DFT results

We ran r2SCAN on ZrNbSb (I4/mmm) and found that its computed bandgap energy is 0.00 eV.
We ran PBE on ScNb₄ (P4/nmm, tetragonal) and found that its computed bandgap energy is 0.00 eV.
We ran r2SCAN on SrZnO₂ (Pnma, orthorhombic) and found that its computed bandgap energy is 2.76 eV. In experiments on SrZnO2 (Pnma), the band gap is 3.95 eV (nanostructure, optical absorption edge).
When BaHfN₂ (P4/nmm, tetragonal) is calculated with HSE06, the computed bandgap energy is 2.24 eV. In the lab, it shows a band gap of 2.17 eV (polycrystal, optical absorption edge).
We ran r2SCAN on V2MoB6 (P6/mmm) and found that its computed bandgap energy is 0.00 eV.
We ran r2SCAN on BaHgO₂ (R3̄m, rhombohedral) and found that its computed bandgap energy is 2.89 eV.
We ran HSE06 on SrZn₂P₂ (P3̄m1, trigonal) and found that its computed bandgap energy is 1.47 eV. In the lab, it shows an optical gap of 1.7 eV (an indirect gap, at an unstated temperature, from a diffuse-reflectance Tauc plot, on a powder).
When MnP-type PdGe (Pnma) is calculated with r2SCAN, the computed bandgap energy is 0.00 eV.
When MgZn₂S₃ (Cmc2₁, orthorhombic) is calculated with HSE06, the computed bandgap energy is 3.88 eV.
When ThSnCl₆ (P6̄, hexagonal) is calculated with HSE06, the computed bandgap energy is 4.11 eV.
When Li₂TiF₆ (I4/mmm, tetragonal) is calculated with HSE06, the computed bandgap energy is 1.16 eV.
When Na2SrCaAs2 (P4/nmm) is calculated with r2SCAN+rVV10, the computed bandgap energy is 1.33 eV.